We ran DFT (PBEsol) on the (10-10) surface of CaZnSn (space group P63mc) (16.0 Å film) and found that its surface energy σ is 1.27 J/m². When the Bi2 Ca1 F8(101) surface (space group I4/mmm) (film 10.0 angstroms in thickness) is calculated with DFT (PBEsol), the VBM depth below vacuum is 7.73 eV. When the S1 Sb1 Sc2(11-20) surface (space group R-3m) (film 9.5 angstroms in thickness) is calculated with DFT (PBEsol), the surface energy σ is 1.04 J/m². When the Rh1 Sn2(101) surface (space group I4/mcm) (film 10.6 angstroms in thickness) is calculated with PET-OMat-S (machine-learned potential), the surface energy σ is 0.80 J/m². We ran r2SCAN+D3(BJ)-ATM on a vanadium-for-Ta substitution in beta-Li3TaO4 (1/4 substitution) and found that its substitution energy E_sub is 1.98 eV. When a Ga-for-Zn substitution (Ga_Zn) in La2 Pt3 Zn2 (space group P21/m) (1/8 substitution) is calculated with DFT (PBEsol), the substitution energy E_sub is -0.42 eV. We ran HSE06 hybrid DFT on the Al2 As2 B1 P1(11-20) surface (space group P3m1) (film 5.6 angstroms in thickness) and found that its VBM depth below vacuum is 5.15 eV. We ran r2SCAN+SOC on a Pb-for-Ge substitution (Pb_Ge) in Ge3 Hf3 Ta2 (space group P63/mcm) (1/12 substitution) and found that its density of states within about 0.4 eV of the Fermi energy is 0.481 states/eV per atom. When Ge substituting for Sb (next to 3 Pt) in Ba2PtCuSb2 (space group P-6m2) (1 in 8) is calculated with HISS, the density of states within about 0.4 eV of the Fermi energy is 0.258 states/eV per atom. We ran BLYP on a Mn-for-Nb substitution (Mn_Nb) (site 1 of 2) in Nb3 Ni5 Sb5 (space group C2) (1/6 substitution) (remark: doubtful: it includes the strain energy of another functional's geometry) and found that its substitution energy E_sub is 1.45 eV. When the Ag1 Pd3 Zn1(001) surface (space group C2/m) (film 7.0 angstroms in thickness) is calculated with DFT (PBEsol), the density of states within about 0.2 eV of the Fermi energy is 0.492 states/eV per atom. We ran r2SCAN+D3(BJ) on La4 Sb1 Se2 Sn1 (space group P2/m) (remark: doubtful) and found that its density of states within about 0.4 eV of the Fermi energy is 0.324 states/eV per atom. When RuCoNi2Al4 (space group P4/mmm) is calculated with OFR2, the density of states within about 0.4 eV of the Fermi energy is 0.339 states/eV per atom, the spin polarisation in the vicinity of the Fermi level is 5.15 % and the largest local magnetic moment (spin contribution) is 0.798 Bohr magnetons. We ran DFT (PBEsol) on the Co2 Ni1 Ru1(11-20) surface (space group P-6m2) (film 6.4 angstroms in thickness) and found that its E_vac − EF is 4.58 eV. When Mg2Pd3Sb (space group P-3m1) is calculated with PET-OMat-S (machine-learned potential), the volume per atom is 17.1 Å³/atom. When C2 Ca1 (space group P42/mnm) is calculated with r2SCAN meta-GGA, the volume per atom is 17.3 Å³/atom. Measurements on C2 Ca1 (P-1) find a volume of 16.32 Å³/atom (diffraction).